C6H9N3OS (P21/c): calculated and measured properties

Volume. Calculations give 9.44 Å³/atom with r²SCAN+rVV10. Measurements give 10.01 Å³/atom (173 K, diffraction) and 9.88 Å³/atom (293 K, diffraction).